At the DFT-r2SCAN level, the (1 1 0) facet of GeRu2Ti (Fm-3m, No. 225) (d_slab = 10.6 Å) shows a density of states within about 0.2 eV of the Fermi level of 0.423 states/eV per atom.
At the MACE-MPA-0 (machine-learned potential) level, lanthanum titanium trioxide (C2/m, No. 12) shows a volume of 15.3 Å³/atom. Experimentally, LaTiO3 (Pm-3m) has a volume of 12.05 Å³/atom (diffraction).
According to BEEF-vdW, Ag3Al4Ba2Zn (P-4m2, No. 115) has a density of states within about 0.4 eV of the Fermi level of 0.605 states/eV per atom.
At the PET-OMat-S (machine-learned potential) level, a neutral vacancy on the Fe sublattice in Co3Fe (R-3m, No. 166) (supercell of 36 atoms, under iron-rich conditions) shows a defect formation energy of 1.59 eV.
At the PET-OMat-S (machine-learned potential) level, HfMgZn2 (Fm-3m, No. 225) shows an energy of formation of -0.13 eV/atom.
At the DFT-PBEsol level, V substituting for In in PdIn (Pm-3m) (1 in 16) (remark: doubtful) shows a substitution energy of 1.26 eV.
According to vdW-DF, ordered Ba1.5Ca0.5SrFeO6 (P-4, No. 81) (remark: doubtful) has a density of states within about 0.4 eV of the Fermi level of 0.491 states/eV per atom and a spin polarisation near the Fermi level of -58.19 %.
At the r2SCAN+SOC level, the (10-10) facet of As2BiY3 (P-3m1, No. 164) (d_slab = 7.2 Å) shows an ionization energy of 4.00 eV.
According to DFT-r2SCAN, the (10-10) surface of In2S (P31m) (5.7 Å film) has an electron affinity of 3.52 eV.
According to DFT-HSE06, the (001) surface of La4YSe5 (I4/m) (6.0 Å film) (remark: doubtful: it includes the strain energy of another functional's geometry) has a surface energy of 0.43 J/m2.
According to rev-vdW-DF2, the (0 0 1) facet of Cr2ScTe4 (C2/m, No. 12) (d_slab = 18.4 Å) (remark: doubtful: it includes the strain energy of another functional's geometry) has a surface energy of 1.00 J/m2.
At the rVV10 level, vanadium at the Si position in copper(II) metasilicate (Pmma, No. 51) (1/8 substitution) (remark: not the ground state) shows a calculated widest gap near the Fermi level of 0.456 eV and a calculated gap between filled and empty levels of 0.000 eV. In experiments on undoped CuSiO3 (dehydrated dioptase, R-3), the band gap is 3.52 eV (powder, 300 K, UV-VIS reflectance).